Crystal	Symmetry	Case	Functional	Result	measured
WNb12O33	C2	ε_biax = +1% in the (100) plane	r2SCAN meta-GGA	volume 14.0 Å³ per atom	-
Ga2Zn4La	Cmmm	20 GPa	r2SCAN meta-GGA	longest distance from La to its first shell of neighbours 3.267 Å; change in volume -15.46 %	-
BiSnAu6	Pmm2	-	DFT (PBEsol)	volume 19.7 Å³ per atom	-
ZnCu2O4	I4_1/a	-	LAK	calculated band gap 0.93 eV	-
CrV2Tl3O6	C2/m	-	PBE+U	calculated gap between filled and empty bands at the mesh's k-points, which can be wider than the band gap (0 if under 0.1 eV) 0.00 eV	-
Pb3Si13	R3m	6 GPa	r2SCAN meta-GGA	lattice constant a 3.924 Å; lattice constant c 77.94 Å; density 4.729 g/cm³; mean distance to the nearest neighbour 2.353 Å; shortest distance from Si to its first shell of neighbours 2.286 Å; longest distance from Si to its first shell of neighbours 2.591 Å	-
ScAgSn2Se4	P1	-	PET-OMat-S (machine-learned potential)	shear modulus (Hill average) 16.44 GPa; Young's modulus (Hill average) 44.14 GPa; highest zone-centre vibration of the computed cell 217.2 cm⁻¹; energy relative to the P2/m order -23.69 meV/atom; Poisson's ratio (Hill average) 0.343; longitudinal speed of sound in a polycrystal 3.441 km/s	-
C6N6S3	P2_1	-	rVV10	volume 15.9 Å³ per atom	C6N6S3 (Pbca): volume 18.88 Å³/atom (diffraction)
InMoHf2	P4/mmm	-	OFR2	energy of formation -0.26 eV per atom	-
Sr2SiPtO6	I4/m	-	DFT (PBEsol)	shear modulus (Hill average) 70.27 GPa; Young's modulus (Hill average) 187.6 GPa; elastic constant C11 327.2 GPa; elastic constant C12 120.7 GPa; elastic constant C13 146.1 GPa	-
Al7NiRh2Ru4	C2/m	-	PET-OMat-S (machine-learned potential)	volume 13.3 Å³ per atom	-
NiNbTa	Fmmm	-	HSEsol	volume 15.1 Å³ per atom	-
HgZnCuBTe4	I-4	-	PET-OMAD-S (machine-learned potential)	bulk modulus 57 GPa	-
Cr5Fe3	Cmmm	-	DFT (PBEsol)	volume 10.9 Å³ per atom	-
gamma-Si3N4	-	-0.8% strain applied along the [110] axis	r2SCAN0	calculated smallest direct gap 5.882 eV	unstrained Si3N4 (cubic spinel, Fd-3m): band gap 4.8 eV (powder, soft X-ray absorption and emission spectroscopy)
ordered PtCoGe0.5Si1.5	Pm	-	r2SCAN meta-GGA	shortest distance from Si to its first shell of neighbours 2.265 Å; longest distance from Si to its first shell of neighbours 2.763 Å	-